Calculated properties

Task: estimate the LDA result for a magnesium-on-lithium substitution (MgLi) in LiSb₃O₈ (P2₁/c) (1 out of 4) (remark: doubtful: it includes the strain energy of another functional's geometry).
Answer: ΔE_sub -2.15 eV

Task: estimate the r²SCAN result for Cu₅Al (P6̄2m).
Answer: a-axis length 4.431 Å, lattice parameter c 4.179 Å, density ρ 8.054 g cm⁻³, mean nearest-neighbour (NN) spacing 2.554 Å and shortest interatomic distance d_min 2.551 Å

Task: estimate the DSH result for yttrium orthovanadate (I4₁/amd).
Answer: calculated largest gap near E_F 6.068 eV and calculated energy gap between occupied and unoccupied states 6.068 eV
Measurements on it find a band gap of 3.8 eV (zircon, single crystal, optical absorption and reflectance).

Task: estimate the TM result for MgCd₂ZnO₄ (C2/m).
Answer: calculated largest gap near E_F 0.610 eV and calculated energy gap between occupied and unoccupied states 0.610 eV

Task: estimate the HISS result for the (001) surface of Sr2FeO3 (Immm) (12.4 Å film).
Answer: highest spin moment of any atom 3.531 μ_B

Task: estimate the HSE result for Si substituting for P (site 2 of 2) in LiTiP2O7 (P21) (1 in 8).
Answer: calculated largest gap near E_F 2.665 eV, calculated energy gap between occupied and unoccupied states 0.379 eV, total magnetic moment per cell 3 μ_B and highest spin moment of any atom 0.764 μ_B

Task: estimate the EAM (force field) result for CoPtCu2 (I-4m2) (remark: without LO-TO splitting).
Answer: highest-frequency Γ mode without LO–TO splitting 275 cm-1

Q: What does LDA give for a (001)-oriented Hf₄S surface (P2/c) (11.4 Å thick layer) (remark: doubtful: it includes the strain energy of another functional's geometry)?
A: The E_surf is 2.16 J m⁻².

Q: What does HSE give for a neutral missing copper atom (VCu) in MgZr₄Cu (P4/mmm) (24-site supercell, all Δμ = 0 relative to the elemental phases) (remark: doubtful: it includes the strain energy of another functional's geometry)?
A: The defect formation enthalpy ΔH_f is 1.08 eV.

Q: What does HSE give for a (110)-oriented AgBi₃O₄Br₂ surface (Amm2) (3.9 Å thick layer)?
A: The calculated smallest direct gap is 3.363 eV.

Task: estimate the HSE result for an antimony-on-nitrogen substitution (SbN) (next to 1 P) in wurtzite-derived Zn₂PN₃ (1 out of 18).
Answer: ΔE_sub 5.82 eV

Q: What does HISS+SOC give for a (112̄0) slab of BaSrPtSi (roughly 11 angstroms thick, using the ordered phase's crystallographic axes, outermost barium atoms replaced by potassium)?
A: The mean density of states in a window of roughly ±0.2 eV centred on E_F is 0.520 states/eV per atom.

Task: estimate the r²SCAN result for a (100)-oriented BaVN₃ surface (Cmcm) (6.4 Å thick layer).
Answer: total magnetic moment per atom 0.15 μ_B/atom

Task: estimate the HSE result for Ti3IrRhIn3 (P-6).
Answer: mean density of states in a window of roughly ±0.4 eV centred on E_F 0.297 states/eV per atom

Task: estimate the rev-vdW-DF2 result for a (001)-oriented BaSiSe₃ surface (C2/m) (5.3 Å thick layer).
Answer: ionization potential 5.41 eV

Task: estimate the GGA-PBEsol result for a (101)-oriented CoPt surface (P4/nmm) (10.0 Å thick layer).
Answer: work function Φ 5.00 eV

Task: estimate the r²SCAN result for a bromine-on-tellurium substitution (BrTe) (3-fold site) in AsTe₂ (C2/m) (1 out of 24) (remark: doubtful: the cell's symmetry or starting geometry may have kept it from a lower structure).
Answer: a-axis length 15.24 Å, length of lattice vector b 4.080 Å and lattice parameter c 6.204 Å

Q: What does r²SCAN give for Pb₃ZrTiSnO₉ (Cm)?
A: The mean bond length at the Ti site for 5-fold coordination is 1.945 Å and the mean bond length at the Zr site for 5-fold coordination is 2.064 Å.

Q: What does HSE give for the (110) surface of PdCrO4 (I41md) (8.9 Å film) (remark: doubtful: it includes the strain energy of another functional's geometry)?
A: The E_surf is 1.03 J m⁻².

Q: What does r²SCAN give for a neutral Zn-on-Au antisite (site 1 of 3) in Sr2Au4Zn3Ga (P-4m2) (30-atom cell)?
A: The mean outward relaxation of the nearest neighbours around the defect is -0.051 Å and the displacement d_max of the most displaced host atom is 0.178 Å.

Q: What does r2SCAN+rVV10 give for Cu2C3S3 (P-1) (remark: doubtful: the average over energy may be far from the value at the Fermi level itself, and can even change the other way)?
A: The mean density of states in a window of roughly ±0.4 eV centred on E_F is 0.200 states/eV per atom.

Task: estimate the HSE result for a lead-on-scandium substitution (PbSc) (site 1 of 2) in scandium(III) selenide (C2/c) (1 out of 12).
Answer: calculated largest gap near E_F 1.468 eV and calculated energy gap between occupied and unoccupied states 0.000 eV
When undoped Sc2Se3 (Fddd) is measured, the band gap is 2.13 eV.

Task: estimate the PET-OMat-S (machine-learned potential) result for Ta₃B₂ (P4/mbm).
Answer: heat of formation -0.67 eV/atom

Task: estimate the r²SCAN result for a barium-on-cesium substitution (BaCs) in Cs₂CoS₂F (P3̄m1) (1 out of 8).
Answer: a-axis length 3.774 Å, lattice parameter c 10.95 Å, average bond length at the dopant site (3 nearest neighbors) 2.650 Å and change in average atomic volume 1.785 %